DFT results

At the DFT (r2SCAN) level, La2BN3 (Pmmn) shows a ρ of 5.75 g/cm³ and an energy of cohesion of 6.21 eV per atom.
Experimentally, ZnAg2SiO4 (Pc) has a volume of 12.98 Å³/atom (diffraction). At the DFT (r2SCAN) level, ZnAg2SiO4 (#7) (ISPIN = 1) shows a mean atomic volume of 13 Å^3/atom.
According to r2SCAN+rVV10, Pd3Ru2Sb5 (#62) has a ρ of 9.76 g/cm³, a signed distance to the hull of all other phases (positive above) of 31 meV per atom, an energy of cohesion of 4.40 eV per atom and an electronic density of states at the Fermi level N(E_F) of 0.38 per eV per atom.
At the DFT (r2SCAN) level, a FeYC(102) slab (#131) shows a workfunction of 3.4 eV.
According to DFT (r2SCAN), the (011) surface of Ca(BrO3)2 (Fdd2) has a surface formation energy of 0.3 J/m².
According to DFT (r2SCAN), Co4ZnS5 (#119) has a mean atomic volume of 18 Å^3/atom.
At the DFT (r2SCAN) level, Pb2Mg3Na2 (#112) shows a formation energy of -0.2 eV per atom.
At the r2SCAN+U level, AgCoF5 (C2/c) shows a compression modulus of 34 GPa.